Mn₅Si (Cmmm, #65); PBEsol+SOC; electronic DOS in a window of about ±0.2 eV centered on the Fermi energy 1.209 states/eV per atom; largest local spin magnetic moment μ_spin 2.187 μ_B; maximum absolute m_orb over all atomic sites 0.008 μ_B
ScHfP2 (P4/mmm); DFT (PBEsol); room-temperature resistivity 15 uOhm cm
wurtzite aluminum phosphide; PBEsol+D3(BJ); mean atomic volume 20 A^3/atom
CsMgZnBO₃Br₂ (R3, #146); DFT (PBEsol) (remark: without LO-TO splitting); highest phonon wavenumber at q = 0 (without LO–TO splitting) 1244 1/cm
NaCuHgSiS4 (I-4); HSE06 hybrid DFT; calculated direct band gap 1.957 eV; hole effective mass mh* harmonically averaged over directions 1.526 m0
Mg₂CdZn₂Te₅ (I4̄m2, #119); PET-OMAD-S (machine-learned potential); elastic modulus C44 20.37 GPa; Voigt-Reuss-Hill Poisson ratio ν_VRH 0.328; polycrystalline P-wave velocity 3.513 km s⁻¹; transverse wave speed cT in a polycrystalline solid 1.778 km s⁻¹; elastic Debye temperature θD 188.3 K
Y₃CuAl₃Sn₂ (P6̄2m, #189); MACE-MPA-0 (machine-learned potential); min. optical phonon freq. at Γ (imag. as negative) 74.58 1/cm
In₃Ga₂P₄Sb (Cm, #8), applied [100]–[010] shear of +0.75%; DFT (PBEsol) (remark: without LO-TO splitting); highest phonon wavenumber at q = 0 (without LO–TO splitting) 353 1/cm
La₄O₂TeS₃ (Cm, #8); DFT (PBEsol); hole effective mass mh* harmonically averaged over directions 0.547 m0; polycrystalline shear modulus in the Voigt-Reuss-Hill approximation 27.51 GPa; VRH Young's modulus 73.75 GPa; highest Γ-point phonon frequency of the simulation cell 448.1 1/cm; mixing energy relative to La₂OS₂ and La₂OTe₂ in the Ibam structure 43.17 meV per atom; Voigt-Reuss-Hill Poisson ratio ν_VRH 0.340
cuprous chromite (Cmcm, #63), +3% [100] uniaxial strain, lateral dimensions fixed; HSE06 hybrid DFT; magnetic moment per atom 0.0 μB per atom
YAu₂Ge₂ (I4/mmm, #139), in the unit cell of YPd₂Ge₂; DFT (PBEsol) (remark: without LO-TO splitting); highest phonon wavenumber at q = 0 (without LO–TO splitting) 345 1/cm
CoNiW₂P₄ (P3̄m1, #164); LDA (VWN); electronic DOS in a window of about ±0.2 eV centered on the Fermi energy 0.330 states/eV per atom
HfZrZnAg (P4mm, #99); r2SCAN meta-GGA; E_f -0.1 eV per atom
MgLa2 (Cmcm), -0.5% biaxial strain in the (001) plane; DFT (PBEsol); mean atomic volume 31 A^3/atom
MgZnO₂ (P3m1, #156), -2% (0001) biaxial strain; DFT-LDA; E_strained − E_unstrained 5.690 meV per atom; average in-plane normal stress (+ tensile, − compressive) -4.104 GPa
LuNi (Pm3̄m, #221); vdW-DF2; mean atomic volume 19 A^3/atom
TaW₃ (P4/mmm, #123); SOGGA; electronic DOS in a window of about ±0.2 eV centered on the Fermi energy 0.374 states/eV per atom; Fermi-surface average of vF 7.743 10⁵ m/s
Ca₂Pt₃Si (R3̄m, #166); MS2; mean atomic volume 18 A^3/atom
AlGa₂P₃Ge₃S₃ (P31m, #157); r2SCAN+D3(BJ); CBM effective mass 0.48 m0
magnesium telluride (R3̄m, #166); HSE06+D3(BJ); calculated band-gap energy 2.8 eV; vs measured: MgTe (phase not stated): band gap = 3.5 eV (approximate)
Mg₄TaPN₆ (Cm, #8); optPBE-vdW (remark: doubtful); CBM effective mass 0.95 m0
PdIr₇Si₄ (I4̄2m, #121); PET-OMat-S (machine-learned potential); polycrystalline shear modulus in the Voigt-Reuss-Hill approximation 55.27 GPa; VRH Young's modulus 153.9 GPa; elastic modulus C11 406.2 GPa; elastic modulus C12 153.2 GPa; elastic modulus C13 153.6 GPa; elastic modulus C33 406.4 GPa
In5Ga2P5As2 (R3m), at 3 GPa; SevenNet-0 (machine-learned potential); mean atomic volume 24 A^3/atom
In₂SSe₂ (R3̄m, #166); HSE06+D3; mean atomic volume 25 A^3/atom
tin dioxide (C2/m, #12); PET-OMat-S (machine-learned potential); mean atomic volume 15 A^3/atom; vs measured: SnO2 (P42/mnm): volume = 11.92 Å³/atom (diffraction)
Sr₂CuO₂Cl (R3̄m, #166); TASK; CBM effective mass 1.21 m0
CuAgCdSiS₂Te₂ (C2, #5); HISS+SOC; CBM effective mass 0.21 m0
lithium aluminum disulfide (P3̄m1, #164); r2SCAN meta-GGA; hole effective mass mh* harmonically averaged over directions 0.711 m0
K₂PbSe₂O₈ (R3̄m, #166), -0.8% (112̄0) biaxial strain; DFT (PBEsol) (remark: without LO-TO splitting); highest phonon wavenumber at q = 0 (without LO–TO splitting) 878 1/cm
Sc₂ZrIn (P4/mmm, #123), -2% (001) biaxial strain; r2SCAN meta-GGA; min. optical phonon freq. at Γ (imag. as negative) 107.5 1/cm
NaGeSb (P6₃mc, #186), +2% (0001) biaxial strain; PET-OMat-S (machine-learned potential) (remark: without LO-TO splitting); highest phonon wavenumber at q = 0 (without LO–TO splitting) 212 1/cm
CsCaLaI6 (P312); DFT (PBEsol); calculated band-gap energy 3.4 eV